Calculated properties

- Na3La2HoSe6 in C2/m: r²SCAN+rVV10 lanthanum 5d occupation number per atom 1.8, lanthanum 4f occupation number per atom 0.2, centroid of the occupied La 4f PDOS (E_VBM = 0) -0.80 eV, holmium 5d occupation number per atom 1.8, selenium 4p occupation number per atom 4.9, centroid of the occupied Se 4p PDOS (E_VBM = 0) -1.34 eV
- P2 S3 Te1 Y6 in C2/m: r²SCAN optical reflectivity R at 450 nm 17 %, optical reflectivity R at 550 nm 12 %, optical reflectivity R at 633 nm 37 %, optical reflectivity R at 650 nm 43 %
- Ag1 Th2 in I4/mcm: r²SCAN absorption cross section per unit volume of a small sphere in water from 400 to 700 nm 11 μm²/μm³, absorption cross section per unit volume of a small sphere in water from 700 to 1350 nm 2.7 μm²/μm³
- Ga4 La1 Pd1 in Cmcm: r²SCAN lanthanum electric field gradient (V_zz) 5.86 ×10²¹ V/m², La-site field-gradient asymmetry parameter 0.47, magnitude of the La quadrupole coupling constant 29.2 MHz, highest nuclear quadrupole resonance frequency of lanthanum 6.11 MHz, palladium electric field gradient (V_zz) -1.36 ×10²¹ V/m², Pd-site field-gradient asymmetry parameter 0.89
- C3H8CoN2O6 in P212121: r²SCAN+U+rVV10 shifted to the HSE06 gap n(0) 1.56, optical permittivity ε_opt 2.44, n(589 nm) 1.58, static electronic birefringence 0.029, Δn at 589 nm 0.029, ν_d 48
- Sc2V2O7 in Fd-3m: r²SCAN+U Curie point T_c 52 K, T_MFA 76 K, Curie–Weiss temperature 76 K, energy span of the magnon dispersion 52 meV, magnon stiffness 86 meV Å², exchange stiffness 0.60 pJ/m
- CaGa2Br4 in C2/m: r²SCAN+rVV10 average volume per atom 29.4 Å3/atom
- Pb2VO(AsO4)2 in P21/c: r²SCAN+U calculated direct gap E_g^dir 1.36 eV, calculated fundamental gap including spin–orbit effects 1.33 eV
- Ca1 F4 Mn1 in P4/nbm: HSE06 calculated direct gap E_g^dir 6.20 eV
- Ba1 Ca1 Mn2 O5 in P4/mmm: r²SCAN+U in-plane (ab) hole effective mass 5.1 mₑ, hole mass parallel to the c-axis 1.9 mₑ
- Ca1 O9 P3 in C2221: HSE06 largest absolute integrated magnetization in any O atomic sphere 0.28 μB
- Ag2PtF6 in R-3: r²SCAN + spin-orbit coupling spin-splitting energy ΔE (VB) 0.00 meV, spin-splitting coefficient α_VB 0.00 eV Å, SOC-induced conduction-band spin splitting 0.00 meV, conduction-band spin-splitting coefficient α 0.00 eV Å
- Ca3 In1 Pd3 in Cmcm: r²SCAN average Ca Bader charge 1.36 e, average Pd Bader charge -1.31 e, average In Bader charge -0.15 e
- C12H15NO5S in P21: r²SCAN+rVV10 magnitude of the S quadrupole coupling constant 12.7 MHz, highest nuclear quadrupole resonance frequency of sulfur 6.39 MHz
- Fe3 Mn3 Si2 in R3m: r²SCAN maximum sphere-projected spin moment 3.01 μB
- C14H16CdN2O6S in C2/c: r²SCAN+rVV10 elastic constant C44 4.5 GPa, elastic constant C55 5.4 GPa, elastic constant C66 11.6 GPa, elastic constant C15 -3.2 GPa, elastic constant C25 -2.1 GPa, elastic constant C35 -7.8 GPa
- Ni10 Sc1 Zr1 in Pmmm: r²SCAN first-neighbor distance r(Ni–Ni) 2.34 Å, first-neighbor distance r(Sc–Ni) 2.71 Å, first-neighbor distance r(Zr–Ni) 2.71 Å
- Ba1 Mg2 in Fd-3m: r²SCAN G-modulus 11.2 GPa, Young's modulus (Y) 28.9 GPa, Poisson's ratio (μ) 0.29, density ρ 3.00 g cm⁻³, incompressibility K 22.8 GPa, universal elastic anisotropy index 0.03
- Cu2 K1 P2 Y1 in P-3m1: r²SCAN potassium electric field gradient (V_zz) -2.58 ×10²¹ V/m², K-site field-gradient asymmetry parameter 0.00, magnitude of the K quadrupole coupling constant 3.76 MHz, highest nuclear quadrupole resonance frequency of potassium 1.88 MHz, yttrium electric field gradient (V_zz) 0.14 ×10²¹ V/m², Y-site field-gradient asymmetry parameter 0.00
- Hf1 Mn6 Sn6 in P6/mmm: r²SCAN average Hf Bader charge 1.34 e, average Mn Bader charge 0.29 e, average Sn Bader charge -0.51 e
- MgRhIrGa in F-43m: r²SCAN calculated fundamental gap including spin–orbit effects 0.00 eV
- Bi1 Co1 Se1 in Pmn21: r²SCAN first-neighbor distance r(Co–Se) 2.40 Å, first-neighbor distance r(Bi–Co) 2.58 Å
- As4 Cu3 La2 Ni1 in P-4m2: r²SCAN optical reflectivity R at 450 nm 48 %, optical reflectivity R at 550 nm 52 %, optical reflectivity R at 633 nm 53 %, optical reflectivity R at 650 nm 53 %
- C2 Ga2 Mo1 Ti3 in P3m1: r²SCAN L* 76, CIE 1976 a* coordinate -1, CIELAB b* 0.00, C* 1
- Au1 Ga4 Ni1 Y2 in Amm2: r²SCAN elastic constant C11 164 GPa, elastic constant C12 94.6 GPa, elastic constant C13 42.9 GPa, elastic constant C22 186 GPa, elastic constant C23 62.6 GPa, elastic constant C33 192 GPa
- S3 Te1 Tl1 in C2/m: r²SCAN+rVV10 formation energy relative to the convex hull 46 meV atom⁻¹, atomisation energy per atom 2.94 eV/atom, density ρ 5.55 g cm⁻³, formation energy with SOC -0.088 eV/atom
- Cs1 H6 Li1 Os1 in Cm: r²SCAN average volume per atom 12.6 Å3/atom
- CsLi6IrO6 in R-3m: r²SCAN mean Bader atomic volume of cesium 26.5 Å3, mean Bader atomic volume of lithium 2.9 Å3, mean Bader atomic volume of iridium 11.8 Å3, mean Bader atomic volume of oxygen 14.8 Å3
- MgPd6In5 in Cmmm: r²SCAN first-neighbor distance r(Pd–In) 2.78 Å, first-neighbor distance r(Mg–Pd) 2.81 Å
- Be1 O1 in Pm-3n: r²SCAN ΔE_f -2.86 eV/atom [experiment: Be1 O1 (P63mc): formation enthalpy = -609.4 kJ/mol (298 K, Kubaschewski thermochemical tables)]
- Rh1 Zn1 Zr2 in P4/mmm: r²SCAN zirconium 4d occupation number per atom 3.2, centre of gravity of the occupied Zr 4d states with respect to the Fermi energy -2.31 eV, rhodium 4d occupation number per atom 8.3, centre of gravity of the occupied Rh 4d states with respect to the Fermi energy -3.13 eV, zinc 3d occupation number per atom 9.9, centre of gravity of the occupied Zn 3d states with respect to the Fermi energy -7.40 eV
- F1 Se1 in P1: r²SCAN+rVV10 ΔE_f -1.05 eV/atom